PBEsol gives a (100) slab of PbRuO4 in No. 113 (7.1 Å film) a calculated E_gap of 0.00 eV.

r2SCAN predicts that zinc blende MgO has a calculated E_gap of 4.34 eV. Experiment gives MgO (Fm-3m) a band gap of 7.8 eV.

HSE06@PBE predicts that a (110)-oriented film of HgTe (about 14 Å thick) has a calculated E_gap of 0.73 eV.

r2SCAN+rVV10 gives a sheet of stibnite Sb2S3 in Pnma (3 layers) a calculated E_gap of 1.49 eV. Experiment gives bulk Sb2S3 (orthorhombic, Pnma) a band gap of 1.72 eV (298 K, direct).

HSE06 gives the (100) surface of TiO2(B) in C2/m (5.8 Å film) a calculated E_gap of 5.11 eV. In the lab, TiO2 (TiO2 (B), C2/m) shows a band gap of 3.0 eV (n-type).

HSEsol predicts that WSn2 in No. 180 has a calculated E_gap of 0.44 eV.

PBEsol gives a (101) slab of Ta2Si in No. 140 (9.7 Å film) a calculated E_gap of 0.00 eV. Experiment gives bulk Ta2Si (I4/mcm) a band gap of 0 eV (metallic, no gap).

AM05 predicts that Ga3AlO6 in No. 8 has a calculated E_gap of 2.74 eV. Experimentally, Al0.5Ga1.5O3 (alloy, monoclinic beta, C2/m) has a band gap of 5.15 eV (film, XPS energy loss onset).